Calculated properties

Experimentally, Li3PO4 (γ, Pnma) has a band gap of 8.0 eV (single crystal). When β-Li3PO4 (Pmn21) is calculated with evGW0 from r2SCAN, the minimum vertical QP gap in eigenvalue-only self-consistent GW with fixed W (evGW0) is 10.42 eV.
We ran r2SCAN on orthorhombic KCuHfTe3 (Cmcm) and found that its net magnetization is 0.0 μ_B/atom.
We ran r2SCAN on rhombohedral SrCdO2 (R-3m) and found that its mass density is 6.49 g/cm3, its formation energy ΔE_cp relative to the most competing phases is 23 meV/atom and its energy of cohesion is 4.24 eV/atom.
We ran PBE on orthorhombic La3Ir4Si4 (Immm) and found that its formation energy per atom is -1.0 eV/atom.
We ran r2SCAN on tetragonal NaScCoH5 (P4/nmm) and found that its formation energy per atom is -0.4 eV/atom.
When orthorhombic Ba4OSeI4 (I222) is calculated with r2SCAN, the mass density is 4.52 g/cm3, the formation energy ΔE_cp relative to the most competing phases is 103 meV/atom and the energy of cohesion is 4.11 eV/atom.
We ran evGW0 from PBE on rhombohedral LiBaP7 (R3m) and found that its minimum vertical QP gap in eigenvalue-only self-consistent GW with fixed W (evGW0) is 2.69 eV.
Experiment gives Li2O (Fm-3m) an optical gap of 6.6 eV (optical absorption). We ran HSE06 on tetragonal Li2O (dilithium oxide) (P4/n) and found that its calculated bandgap is 6.3 eV.